We ran r²SCAN on the (100) surface of Sm₂Pd₂In intermetallic [#127] and found that its work function Φ is 3.8 eV.
When orthorhombic GeS [Pnma] is calculated with AMSET without the carriers' screening of phonons (r2SCAN's bands fitted to HSE06's, with spin-orbit coupling), the AMSET thermopower at 600 K for 10¹⁹ cm⁻³ hole doping is 395 μV/K, the hole POP scattering rate at 600 K (undoped crystal) is 149.1 per ps, the Fröhlich scattering fraction for holes in the impurity-free crystal at 600 K is 92 % and the AMSET electrical conductivity at 600 K for a hole concentration of 10¹⁹ cm⁻³ is 16 S/cm.
We ran HSE06, on the structure from r2SCAN on tetragonal HfO₃Sr [#140] and found that its high-frequency dielectric constant (HSE06) is 3.88.
When the sodium gallium oxide NaGaO₂ [#166] is calculated with r2SCANh, the magnetization M is 0.0 μ_B/atom.
When the (001) surface of indium selenide In₁₁Se₁₆ [#115] is calculated with r²SCAN, the surface energy γ is 0.2 J/m2.
We ran r²SCAN on Na₃O₄P [#31] and found that its maximum electromechanical coupling coefficient k_t² is 9.9 %, its piezoelectric charge coefficient d33 along the direction of its maximum is 12.8 pC/N, its maximum longitudinal piezoelectric stress coefficient is 0.63 C/m², its maximum e31,f is 0.62 C/m², its highest longitudinal piezoelectric g constant is 238.5 mV m/N and its maximum energy harvesting figure of merit e31,f²/ε is 8.4 GPa.
We ran HSE06+D3 on OSb₂Te₂ [#129] and found that its computed electronic band gap is 0.0 eV.
We ran r2SCAN+rVV10 on Bi₂O₂Se [#139] and found that its highest Γ-point phonon frequency without LO–TO splitting is 441 1/cm, its Raman scattering efficiency of the strongest peak in the 120–400 cm⁻¹ range is 1342.1 10⁻⁹ per cm and steradian, its area of the most intense Raman band in the 120–400 cm⁻¹ range as a percentage of the full-spectrum area is 14 % and its total Raman scattering efficiency in the 120–400 cm⁻¹ range (excluding LO modes) is 2250.5 10⁻⁹ per cm and steradian.
When the lanthanum palladium oxide La₂Pd₂O₇ [#227] is calculated with HSE06, the computed electronic band gap is 2.1 eV.
When HoTi₂Ga₄ intermetallic [#139] is calculated with r²SCAN, the average volume per atom is 18 Å3/atom.
We ran r2SCAN+rVV10 on Cu2MgSiS4 [I-42m] and found that its pressure coefficient of the mean refractive index is 3.32 10⁻³ per GPa, its maximum stress-optic coefficient is 27.2 per TPa, its maximum acousto-optic figure of merit M2 for longitudinal waves is 2.84 10⁻¹⁵ s³/kg and its maximum n⁷p²/(ρv) for Brillouin scattering is 281.8 10⁻⁹ m² s/kg.
When hexagonal Ge2Sb2Te5 [P-3m1] is calculated with r2SCAN+rVV10, the average volume per atom is 30 Å3/atom.
When the rubidium lanthanum sulfide RbLaS₄ [#125] is calculated with phonons at Γ and the response to a field (r2SCAN), the ε_static as supplied to AMSET is 9.1 and the effective polar optical phonon energy is 23 meV.
When Sc3Zn2Al [Cmmm] is calculated with r2SCAN+rVV10, the bulk modulus B is 84 GPa.
We ran HSE06 on the potassium iron oxide K₃FeO₃ [#12] and found that its computed electronic band gap is 3.7 eV.
We ran perturbation theory (r2SCAN) on Zn2PN3 [Cmc21] and found that its ion-clamped dielectric constant passed to AMSET is 5.0.
When SnO [Cmcm] is calculated with HSE06, on the structure from r2SCAN+rVV10, of the electrons alone, at long wavelengths, the birefringence at the HSE06 level is 0.399 and the refractive index n (HSE06) is 2.607. When SnO (P4/nmm) is measured, the refractive index is 2.78 (at 589 nm).
We ran r2SCANh on the copper manganese vanadium oxide CuMnVO₄ [#63] and found that its average volume per atom is 11 Å3/atom. As measured, it has a volume of 11.67 Å³/atom (293 K, diffraction).
When Bi₄S₃Te₃ [#160] (temperature: 600, bands: hse06, carriers: holes, doping: 19) is calculated with strained cells' levels (r2SCAN, without spin-orbit coupling), the DP constant for holes is 5.1 eV.
We ran r²SCAN on Sc₇Al₃ intermetallic [#71] and found that its ρ is 3.04 g/cm³, its E_hull (compound itself excluded from the hull) is 16 meV atom⁻¹, its E_coh is 4.22 eV atom⁻¹ and its density of states at the Fermi energy is 0.83 per eV per atom.
We ran optB86b-vdW on CdF₈Sb₂ [#12] and found that its ρ is 4.86 g/cm³ and its E_hull (compound itself excluded from the hull) is 18 meV atom⁻¹.
When Ag₂GeMgO₄ [#82] is calculated with r2SCAN+rVV10, the magnetization M is 0.0 μ_B/atom.
We ran rev-vdW-DF2 on HfSeI [P42/mmc] and found that its average volume per atom is 27 Å3/atom.
We ran r2SCAN+rVV10 on La₁₁Cu₄In₉ intermetallic [#65] and found that its average volume per atom is 27 Å3/atom.
When an orthorhombic LiO₂(101) slab is calculated with r²SCAN, the ionization energy is 4.6 eV.
When the lead niobium oxide PbNb₂O₆ [#15] (temperature: 300, mass of: Pb, mass: 118.7) is calculated with Boltzmann equation in r2SCAN, with Pb's mass set to 118.7, the wave-like tunneling fraction of the lattice thermal conductivity at room temperature from the Boltzmann transport equation in r2SCAN with the mass of one element altered is 15.23 %, the four-phonon contribution to the total scattering rate of heat-carrying phonons at room temperature with one element's mass modified (BTE, r2SCAN) is 7.4 %, the Λ50 at room temperature (phonon BTE, r2SCAN, mass of one element changed) is 22.5 nm, the lattice thermal conductivity along the a axis at room temperature from the Boltzmann transport equation in r2SCAN with the atomic mass of one element changed is 2.94 W/mK, the κL along b at room temperature (r2SCAN, phonon BTE, modified mass for one element) is 3.31 W/mK and the lattice thermal conductivity along the c axis at room temperature (BTE, r2SCAN, one element's mass modified) is 3.58 W/mK.
We ran r²SCAN on La2CuGa [Amm2] and found that its bulk modulus B is 54 GPa.
When AsCuSiZr [#129] is calculated with r²SCAN, the 300 K resistivity of 8-nm-wide square nanowires from r2SCAN, corrected for spin-orbit interaction where applicable is 49.0 μΩ-cm, the Drude transport lifetime τtr at room temperature is 25.03 fs, the ρph(77 K) from Ziman's formula (r2SCAN, with any SOC correction) is 1.61 μΩ-cm, the r2SCAN plasma frequency is 3.34 eV, the relative increase in electron-phonon resistivity with temperature at room temperature in r²SCAN (spin-orbit correction included, if any) is 0.401 % per K and the r2SCAN electrical resistivity anisotropy ratio (max/min, including any SOC correction) is 3.32.
We ran r²SCAN on SrCa2AlN3 [P21/c] (remark: without LO-TO splitting) and found that its highest optical phonon frequency at Γ is 682 1/cm.
When stannite CuInS₄Zn₂ [#121] is calculated with HSE06, the average volume per atom is 21 Å3/atom.
We ran PBEsol on rock-salt SSc and found that its G-modulus is 59 GPa and its modulus of elasticity in tension is 151 GPa.
When the zinc indium tin phosphide ZnIn₂SnP₄ [#82] is calculated with r2SCANh (remark: without LO-TO splitting), the highest optical phonon frequency at Γ is 358 1/cm.